We ran PBEsol on Ag₂ZnSiS₂Se₂ (space group No. 42) (remark: without LO-TO splitting) and found that its highest Γ-point phonon frequency is 459 cm^-1.

When PbB2HfO6 (space group R-3) is calculated with PBEsol (remark: without LO-TO splitting), the highest Γ-point phonon frequency is 1236 cm^-1.

When CaGa₂Bi₂O₇ (space group No. 155) is calculated with PBEsol (remark: without LO-TO splitting), the highest Γ-point phonon frequency is 796 cm^-1.

We ran LDA on NbIr (space group P4/mmm) (-1.5% uniaxial strain along [100]) (remark: without LO-TO splitting) and found that its highest Γ-point phonon frequency is 216 cm^-1.

When BaGa₂Ge₂ (space group No. 139) is calculated with HSE06 (remark: without LO-TO splitting), the highest Γ-point phonon frequency is 192 cm^-1.

When Ta₃Ti₃N₄ (space group No. 99) is calculated with PET-OMat-S (machine-learned potential) (remark: without LO-TO splitting), the highest Γ-point phonon frequency is 573 cm^-1.

When aluminum orthoniobate (AlNbO₄) (space group No. 216) is calculated with PBE0-1/3 (remark: without LO-TO splitting), the highest Γ-point phonon frequency is 1083 cm^-1.

When GaGeP (space group No. 156) ([0001], [112̄0] shear strain component = +4.5%) is calculated with PBEsol (remark: without LO-TO splitting), the highest Γ-point phonon frequency is 369 cm^-1.

When Rh3Ir (space group Pm-3m) is calculated with r2SCAN (remark: without LO-TO splitting), the highest Γ-point phonon frequency is 227 cm^-1.

When LuScAl4S8 (space group C2/m) (on the lattice of LuScIn4S8) is calculated with PBEsol (remark: without LO-TO splitting), the highest Γ-point phonon frequency is 292 cm^-1.

When MgYSc₂O (space group No. 123) is calculated with MACE-MPA-0 (machine-learned potential) (remark: without LO-TO splitting), the highest Γ-point phonon frequency is 362 cm^-1.

When Y₂ScAlO₆ (space group No. 148) is calculated with PBEsol (remark: without LO-TO splitting), the highest Γ-point phonon frequency is 713 cm^-1.

We ran PBEsol on Al₅AsSb₄ (space group No. 160) (biaxially strained by -0.8% in the (0001) plane) (remark: without LO-TO splitting) and found that its highest Γ-point phonon frequency is 356 cm^-1.

We ran r2SCAN on Ca2AgSb (space group Fm-3m) (remark: without LO-TO splitting) and found that its highest Γ-point phonon frequency is 174 cm^-1.

We ran PET-MAD-S 1.6 (machine-learned potential) on Mg₃GeN (space group No. 221) (remark: without LO-TO splitting) and found that its highest Γ-point phonon frequency is 500 cm^-1.

When Cu₂Al₂SeS₃ (space group No. 5) (ε_[010] = +2%, uniaxial) is calculated with PET-OMAD-S (machine-learned potential) (remark: without LO-TO splitting), the highest Γ-point phonon frequency is 423 cm^-1.

When akimotoite (MgSiO3) (space group R-3) is calculated with PBEsol (remark: without LO-TO splitting), the highest Γ-point phonon frequency is 773 cm^-1. Experiment gives it a highest zone-centre phonon of 802 cm⁻¹ (powder, 293 K, Raman spectroscopy).

We ran PET-OMat-S (machine-learned potential) on Pd₂ZnAl (space group No. 123) (remark: without LO-TO splitting) and found that its highest Γ-point phonon frequency is 281 cm^-1.

When GePb₂Si₂C₄Sn (space group No. 1) (ε_[001] = +1%, uniaxial) is calculated with PBEsol (remark: without LO-TO splitting), the highest Γ-point phonon frequency is 727 cm^-1.

When HgBe3S2Se2 (space group Pmm2) (+1.6% biaxial strain in the (001) plane) is calculated with PBEsol (remark: without LO-TO splitting), the highest Γ-point phonon frequency is 578 cm^-1.

When Cd2Sn2SSe2Te (space group Pmm2) is calculated with PET-MAD-S 1.6 (machine-learned potential) (remark: without LO-TO splitting), the highest Γ-point phonon frequency is 203 cm^-1.

When Ti₃Mo₃Ge₂Si (space group No. 189) (ε_[0001] = +2%, uniaxial) is calculated with PBEsol (remark: without LO-TO splitting), the highest Γ-point phonon frequency is 454 cm^-1.

We ran r2SCAN on Nb₃Si₅As (space group No. 5) (remark: without LO-TO splitting) and found that its highest Γ-point phonon frequency is 397 cm^-1.

When InAlO₃ (space group No. 148) is calculated with r2SCAN (remark: without LO-TO splitting), the highest Γ-point phonon frequency is 693 cm^-1.

We ran PET-OMat-S (machine-learned potential) on BeCdGe₂Bi₄ (space group No. 82) (remark: without LO-TO splitting) and found that its highest Γ-point phonon frequency is 394 cm^-1.

When Y₃Si₂ (space group No. 127) is calculated with PBEsol (remark: without LO-TO splitting), the highest Γ-point phonon frequency is 334 cm^-1.

When La₂Ni₂GeSi (space group No. 187) is calculated with PET-OMat-S (machine-learned potential) (remark: without LO-TO splitting), the highest Γ-point phonon frequency is 294 cm^-1.

We ran N12 on GaAl3AsSb3 (space group Amm2) (at 2 GPa) (remark: without LO-TO splitting) and found that its highest Γ-point phonon frequency is 364 cm^-1.

When Zr₆AuSn (space group No. 200) is calculated with PET-OMat-S (machine-learned potential) (remark: without LO-TO splitting), the highest Γ-point phonon frequency is 247 cm^-1.

When Sb3GaAlN5 (space group R3m) is calculated with r2SCAN (remark: without LO-TO splitting), the highest Γ-point phonon frequency is 704 cm^-1.

We ran r2SCAN on TlNaTeBr₄Cl₂ (space group No. 5) (remark: without LO-TO splitting) and found that its highest Γ-point phonon frequency is 241 cm^-1.

When TiOsIrIn (space group No. 216) is calculated with r2SCAN (remark: without LO-TO splitting), the highest Γ-point phonon frequency is 224 cm^-1.